wurtzite HgTe by PET-MAD-S 1.6+D3(BJ) (machine-learned potential) → volume 35 Å³ per atom [expt.: HgTe (F-43m): volume 33.70 Å³/atom (diffraction)]
Cu2Al2S3Se (space group C2) by GGA-PBEsol (remark: doubtful) → volume 19 Å³ per atom
CsO3Cl (space group R3m), +0.75% biaxial strain in the (11-20) plane by PBE+D3(BJ) → volume 21 Å³ per atom [expt.: unstrained CsO3Cl (R3m): volume 19.67 Å³/atom (298 K, diffraction)]
ZnI2 (space group R-3m) by rev-vdW-DF2 → volume 32 Å³ per atom